{"formula": "Fr3TcO3 (francium technetium oxide)", "sg": "No. 11", "xc": "HSE06", "calculated direct gap Eg^dir [eV]": 2.32}
{"formula": "Na6WO6", "sg": "R-3", "xc": "HSE06", "calculated direct gap Eg^dir [eV]": 4.51, "calculated band gap with SOC [eV]": 4.47, "calculated spin-orbit-corrected direct band-gap energy [eV]": 4.48}
{"formula": "C7H7Cl2CuNO", "sg": "No. 2", "xc": "HSE06", "calculated direct gap Eg^dir [eV]": 3.12}
{"formula": "C30H34O8", "sg": "C2", "xc": "r2SCAN+rVV10", "calculated direct gap Eg^dir [eV]": 4.63}
{"formula": "NaCuSe", "sg": "P4/nmm", "xc": "HSE06", "calculated direct gap Eg^dir [eV]": 1.22, "calculated band gap with SOC [eV]": 1.17}
{"formula": "KNaPtF6 (potassium sodium platinum fluoride)", "sg": "No. 149", "xc": "HSE06", "calculated direct gap Eg^dir [eV]": 5.07, "calculated band gap with SOC [eV]": 4.80, "calculated spin-orbit-corrected direct band-gap energy [eV]": 4.80}
{"formula": "LiTl2CoF6 (lithium thallium cobalt fluoride)", "sg": "No. 71", "xc": "r2SCAN+U", "calculated direct gap Eg^dir [eV]": 1.07, "calculated band gap with SOC [eV]": 0.98}
{"formula": "BaCu2GeS4", "sg": "No. 23", "experiment": "BaCu2GeS4 (P3121): band gap = 2.47 eV (powder)", "xc": "HSE06", "calculated direct gap Eg^dir [eV]": 1.73, "calculated band gap with SOC [eV]": 1.73}
{"formula": "ZnPdO3", "sg": "R-3", "xc": "HSE06", "calculated direct gap Eg^dir [eV]": 2.90, "calculated band gap with SOC [eV]": 2.77}
{"formula": "CaB12Cl12", "sg": "No. 15", "xc": "r2SCAN+rVV10", "calculated direct gap Eg^dir [eV]": 3.49}
{"formula": "YCuSnSe3", "sg": "Cmcm", "xc": "HSE06", "calculated direct gap Eg^dir [eV]": 2.03, "calculated band gap with SOC [eV]": 1.63, "calculated spin-orbit-corrected direct band-gap energy [eV]": 1.97}
{"formula": "Ca4GeSe5", "sg": "No. 79", "xc": "HSE06", "calculated direct gap Eg^dir [eV]": 2.97, "calculated band gap with SOC [eV]": 2.78}
{"formula": "K2ReF6 (potassium rhenium fluoride)", "sg": "No. 164", "xc": "GW (G0W0 from r2SCAN)", "calculated direct gap Eg^dir [eV]": 6.13, "VBM quasiparticle weight Z": 0.83, "Z(CBM)": 0.82}
{"formula": "HoY2N3 (holmium yttrium nitride)", "sg": "No. 164", "xc": "HSE06", "remark": "4f levels left out", "calculated direct gap Eg^dir [eV]": 1.49}
{"formula": "LaAgNb2O7", "sg": "I-4m2", "xc": "HSE06", "calculated direct gap Eg^dir [eV]": 2.63, "calculated band gap with SOC [eV]": 2.47, "calculated spin-orbit-corrected direct band-gap energy [eV]": 2.47}
{"formula": "Tl2MnAcCl8 (thallium manganese actinium chloride)", "sg": "No. 2", "xc": "HSE06", "calculated direct gap Eg^dir [eV]": 1.81, "calculated band gap with SOC [eV]": 1.76}